{"formula": "germanium oxide", "sg": "P6_222", "case": "on the lattice of TiO2", "xc": "r2SCAN", "calculated band gap [eV]": 2.08, "measured": "unstrained GeO2 (amorphous): optical gap = 5.6 eV (absorption edge, fused glass)"}
{"formula": "YScAlN3", "sg": "P3m1", "xc": "AM05", "calculated band gap [eV]": 0.23}
{"formula": "In2ClBr", "sg": "P4/mmm", "xc": "HSE06@PBE", "calculated band gap [eV]": 1.70}
{"formula": "Ba4Hf3ZrS12", "sg": "P-1", "case": "-3% uniaxial strain along [001]", "xc": "r2SCAN", "calculated band gap [eV]": 1.49}
{"formula": "cubic perovskite cesium lead trifluoride", "xc": "PBEsol", "calculated band gap [eV]": 2.51}
{"formula": "HfZr3S2Se6", "sg": "Pm", "xc": "PBE+D3(BJ)", "calculated band gap [eV]": 0.21}
{"formula": "LiCaHSnO4", "sg": "P2_1", "xc": "PBE0@PBE", "calculated band gap [eV]": 5.12}
{"formula": "CdZnSeTe", "sg": "Pmm2", "xc": "r2SCAN", "calculated band gap [eV]": 1.04}
{"formula": "PbGa2ZrO6", "sg": "R32", "xc": "PBE0@PBE", "calculated band gap [eV]": 4.00}
{"formula": "WSSe", "sg": "P-6m2", "xc": "HSE06@PBE", "calculated band gap [eV]": 0.81, "measured": "WSSe (P3m1): optical gap = 1.89 eV (film, 1 layer, 4 K, reflectance contrast and photoluminescence)"}
{"formula": "W2S3Te", "sg": "P3m1", "xc": "PBE", "calculated band gap [eV]": 0.48}
{"formula": "Sn3S4Se2", "sg": "P3m1", "xc": "HSE06@PBE", "calculated band gap [eV]": 1.42}
{"formula": "AuCu5Sn6", "sg": "P-3m1", "case": "-1.5% uniaxial strain along [0001]", "xc": "AM05", "calculated band gap [eV]": 0.00}
{"formula": "hexagonal diamond silicon", "sg": "P6_3/mmc", "xc": "GW (G₀W₀@LDA)", "calculated band gap [eV]": 1.04, "measured": "band gap = 1.2 eV (4-layer polytype, optical transmission)"}
{"formula": "CoAg", "sg": "Cmmm", "case": "on the lattice of CoCu", "xc": "PW91", "calculated band gap [eV]": 0.00}
{"formula": "Li5Cl4Br", "sg": "Immm", "case": "at 10 GPa", "xc": "GLLB-SC", "calculated band gap [eV]": 9.35}
{"formula": "Hf4AlGa", "sg": "I422", "xc": "PBE", "calculated band gap [eV]": 0.00}
{"formula": "Sc6MgCdC2", "sg": "Fm-3m", "case": "-1.5% biaxial strain in the (001) plane", "xc": "optB88-vdW", "calculated band gap [eV]": 0.00}
{"formula": "MgZn4CdO6", "sg": "P3m1", "xc": "HSE06@PBE", "calculated band gap [eV]": 1.89}
{"formula": "VSiC2", "sg": "P6_3mc", "xc": "WC", "calculated band gap [eV]": 0.00}
{"formula": "GaAl2PAs2", "sg": "P3m1", "xc": "r2SCAN", "calculated band gap [eV]": 1.64}
{"formula": "SnSbF", "sg": "P-6m2", "xc": "r2SCAN", "calculated band gap [eV]": 0.00}
{"formula": "HgMgSeTe", "sg": "Pmm2", "xc": "PBE+D3", "calculated band gap [eV]": 0.48}
{"formula": "Sc2GeSiO7", "sg": "Cm", "xc": "HSE06", "calculated band gap [eV]": 6.37}
{"formula": "InBNBi", "sg": "Cm", "xc": "PBE+D3(BJ)", "calculated band gap [eV]": 0.00}
{"formula": "In5N2As3", "sg": "C2", "xc": "rSCAN", "calculated band gap [eV]": 0.00}
{"formula": "SnGe5Si10", "sg": "P1", "case": "-2.4% uniaxial strain along [010]", "xc": "HSE06@PBE", "remark": "doubtful: the k-points may have missed a band edge, or a crossing of bands", "calculated band gap [eV]": 0.81}
{"formula": "Al3GaSb4", "sg": "P-43m", "case": "at 6 GPa", "xc": "B3LYP", "calculated band gap [eV]": 1.79}
{"formula": "cubic tungstic oxide", "case": "-1.5% uniaxial strain along [001]", "xc": "HSE06@PBE", "calculated band gap [eV]": 2.14, "measured": "unstrained WO3 (phase not stated): band gap = 2.8 eV (orthorhombic)"}
{"formula": "WMoSe4", "case": "sheet, +2.25% uniaxial strain along a shortest lattice vector", "xc": "HSE06", "calculated band gap [eV]": 2.03}
{"formula": "Mg4CdZnO6", "sg": "P-3m1", "case": "+2% uniaxial strain along [11-20], other dimensions held", "xc": "PBEsol", "calculated band gap [eV]": 2.10}
{"formula": "BaSrZr2O6", "sg": "P4/mmm", "xc": "B3LYP", "calculated band gap [eV]": 5.08}